Calculated properties

HISS run on Ta2W2MoS10 (space group Cm), sheet, 2 layers (remark: doubtful) finished: ionization energy = 6.1 eV
DFT (LDA) run on Cd2OSe (space group #122), (110) surface plane, 3.9 Å thick finished: ionization energy = 6.0 eV
hybrid DFT (HSE06) run on barium fluorotitanate, thin film exposing the (11-20) face, thickness of about 7 Å, with substitution of the outermost F by Cl finished: ionization energy = 9.0 eV
DFT (r2SCAN) run on scandium oxyiodide, freestanding sheet finished: ionization energy = 6.0 eV
hybrid DFT (HSE06) run on HgSbAs (space group #156), (11-20) surface plane, 9.9 Å thick finished: ionization energy = 4.6 eV
HISS run on magnesium manganese iodide Mg2MnI6, neutral Mg vacancy in a sheet, 36-atom supercell finished: ionization energy = 6.7 eV
hybrid DFT (HSE06) run on rubidium thallium oxide RbTlO (space group #12), (110) surface plane, 10.6 Å thick finished: ionization energy = 3.2 eV
hybrid DFT (HSE06) run on strontium gold nitride Sr2AuN (space group #166), (11-20) surface plane, 5.7 Å thick finished: ionization energy = 2.9 eV
DFT (r2SCAN) run on MnTlAsI6 (space group #149), (11-20) surface plane, 11.0 Å thick finished: ionization energy = 5.8 eV
PBEsol+D3(BJ) run on CdHgS2 (space group R-3m), (10-10) surface, 7.1 Å film finished: ionization energy = 5.1 eV
DFT (LDA) run on tetragonal yttrium oxide chloride, (100) surface plane, 3.9 Å thick finished: ionization energy = 7.5 eV
r2SCAN+D4 run on cadmium zinc oxide CdZn2O3 (space group #119), (100) surface plane, 8.3 Å thick finished: ionization energy = 5.8 eV
DFT (LDA) run on HgHI (space group P1), sheet, 1 layer finished: ionization energy = 6.3 eV
PBEsol+D3(BJ) run on cesium silver chloride Cs2AgCl7 (space group #139), (010) surface plane, 3.8 Å thick finished: ionization energy = 6.0 eV
hybrid DFT (HSE06) run on germanium(II) selenide (space group #44), (100) surface plane, 11.3 Å thick finished: ionization energy = 5.5 eV; vs measured: GeSe (orthorhombic layered, Pnma): ionisation energy = 5.12 eV ((100) face, UPS)
vdW-DF3-opt1 run on GaZn2NO2 (space group #36), (100) surface plane, 4.8 Å thick finished: ionization energy = 5.6 eV